First-principles data

We ran PET-OMAD-S (machine-learned potential) on Mg2HgZn2Te5 (R3m) and found that its V/N is 31.4 Å³/atom. When Mn2AlB2 (Cmmm) is measured, a = 2.921, b = 11.071, c = 2.897 Å (single crystal, 296 K, single-crystal X-ray diffraction, on the paper's own axes). When Mn2AlB2 MAB phase (+1% equibiaxial strain in (001)) is calculated with DFT-r2SCAN, the lattice parameter a is 2.897 Å, the lattice constant b is 11.15 Å, the lattice parameter c is 2.802 Å, the density is 5.813 g cm⁻³, the average nearest-neighbour interatomic distance is 2.008 Å and the d_min(B–first shell) is 1.754 Å. When tetragonal Hf4PtPd (P4/mmm) (+2.4% uniaxial deformation along [001], cell otherwise fixed) is calculated with PET-OMAD-S (machine-learned potential), the lowest zone-center optical phonon frequency (negative if imaginary) is 59.47 cm-1. When TaW5 (Cmmm) (-1.2% uniaxial strain along [001]) is calculated with EAM (force field), the strain energy is 2.720 meV/atom and the σ (uniaxial, tension positive) is -4.457 GPa. When triclinic InAsSSe3 (P1) is calculated with DFT-r2SCAN, the heat of formation is -0.29 eV/atom. We ran PET-OMat-S+D3(BJ) (machine-learned potential) on Al2Te2BrI (Cm) and found that its G_Hill is 8.40 GPa, its polycrystalline Young's modulus (Hill) is 20.90 GPa and its Voigt-Reuss-Hill Poisson ratio ν_VRH is 0.245. When SrLa2SnO6 (R-3) is calculated with DFT-HSE06, the calculated lowest direct band-gap energy E_dir is 5.849 eV. Experimentally, unstrained WSe2 (P63/mmc) has a volume of 20.26 Å³/atom (diffraction). When 2H-WSe2 (P63/mmc) (+1% uniaxial strain along [11-20]) is calculated with r²SCAN+D3(BJ), the V/N is 20.7 Å³/atom. When rhombohedral ordered AlAs0.5Sb0.5 (R3m) (uniaxial strain ∥ [11-20]: -0.5%) is calculated with DFT-PBEsol, the strain energy is 0.189 meV/atom and the σ (uniaxial, tension positive) is -0.441 GPa. When monoclinic Ag2VPO6 (C2/m) (-2% equibiaxial strain in (010)) is calculated with DFT-r2SCAN, the lowest zone-center optical phonon frequency (negative if imaginary) is 11.22 cm-1, the ⟨ε∞⟩ is 4.786 and the isotropically averaged refractive index n(λ → ∞) is 2.188. When Pb3CdTeS3 (Pmmm) is calculated with SevenNet-l3i5 (machine-learned potential), the maximum phonon frequency at Γ (simulation cell) is 211.2 cm-1. When monoclinic Zn3NCl2I (Pm) is calculated with MACE-MPA-0+D3(BJ) (machine-learned potential), the lowest zone-center optical phonon frequency (negative if imaginary) is 54.81 cm-1. We ran DFT-PBEsol on monoclinic PbSnS2 (C2/m) and found that its V/N is 24.7 Å³/atom. We ran DFT-PBEsol on orthorhombic LaCuS2 (Pmma) (remark: without LO-TO splitting) and found that its highest-frequency Γ mode without LO–TO splitting is 398 cm-1. We ran DFT-r2SCAN on tetragonal RbMgTlF4 (I4mm) (-1.2% equibiaxial strain in (001)) and found that its lattice parameter a is 3.982 Å, its lattice parameter c is 14.20 Å, its density is 5.756 g cm⁻³, its average nearest-neighbour interatomic distance is 2.225 Å, its d_min(Tl–first shell) is 2.817 Å and its first-shell Tl bond distance (max.) is 3.044 Å. When orthorhombic Ti2PtPd3 (Pmm2) is calculated with DFT-r2SCAN (remark: doubtful: it relaxed to a cell whose proportions differ from the given one's by over 8%), the electronic DOS in a window of about ±0.2 eV centered on the Fermi energy is 0.510 states/eV per atom.